Computed values

Cs2SnI6 in Fm-3m / MACE-MPA-0+D3(BJ) (machine-learned potential) / atomic volume: 44.3 Å3/atom [measured: volume = 43.67 Å³/atom (293 K, diffraction)]
ordered Si<sub>0.5</sub>Ge<sub>2.5</sub>N<sub>4</sub> in Pm, no. 6, (001) biaxial strain, ε = +2% / HSE06@PBE / theoretical E<sub>g</sub>: 3.23 eV
TaMo3S8 in Pmm2, -2.4% uniaxial strain along [001], other dimensions held / r2SCAN+D3(BJ) / theoretical E<sub>g</sub>: 0.00 eV
AuFeOSe in Cmme, no. 67 / DFT-PBEsol / density of electronic states g(E) within roughly 0.4 eV on either side of the Fermi level: 0.711 states/eV per atom / highest spin magnetic moment among all atomic sites: 3.405 μB
calcite-type indium orthoborate in R-3c, no. 167, (10-10) biaxial strain, ε = -3% / DFT-PBEsol / atomic volume: 10.2 Å3/atom [measured: unstrained InBO3 (R-3c): volume = 10.36 Å³/atom (296 K, diffraction)]
Ba<sub>2</sub>ZrRuO<sub>6</sub> in Fm-3m, no. 225, (001) biaxial strain, ε = -3% / DFT (r2SCAN) / density of electronic states g(E) within roughly 0.2 eV on either side of the Fermi level: 0.255 states/eV per atom / spin polarisation of the electronic states near the Fermi level: -100 % / highest spin magnetic moment among all atomic sites: 1.468 μB
YSc<sub>2</sub>B<sub>3</sub>N<sub>6</sub> in C2, no. 5 / PET-OMat-S (machine-learned potential) / enthalpy of formation: -1.09 eV atom⁻¹
ZnTiCS in R3m, no. 160 / DFT-PBE / frequency of the lowest Γ-point optical mode (negative values denote imaginary frequencies): 98.06 cm⁻¹